DFT results

With PET-OMAD-S (machine-learned potential), we obtain for Sc5AlN6 (space group Pmmm) a formation energy of -1.93 eV per atom. Calculations on Cs2CdZrO4 (space group I-4) with optB88-vdW yield an atomic volume of 21.8 Å³ per atom. Calculations on Mg3CdSe2Te2 (space group R3m) with HSE06 yield a formation energy of -1.06 eV per atom. Calculations on Cd2SSe (space group R3m) (+3% biaxial strain in the (0001) plane) with PET-OMat-S (machine-learned potential) yield an atomic volume of 29.0 Å³ per atom. Calculations on KAgCu2Br4 (space group I222) with vdW-DF3-opt2 yield a calculated direct gap Eg,dir of 2.191 eV. With r2SCAN+SOC, we obtain for Mo2H (space group C2/m) (remark: doubtful: it includes the strain energy of another functional's geometry) a formation energy of 0.13 eV per atom. Calculations on MoVS2Se2 (space group P-6m2) with HSE06+D3(BJ) yield a total magnetic moment per atom of 0.17 Bohr magnetons per atom. With MS-PBEl, we obtain for rock-salt zirconium carbide (space group Fm-3m) an atomic volume of 13.1 Å³ per atom. Experimentally, ZrC (Fm-3m) has a volume of 12.98 Å³/atom (298 K, diffraction).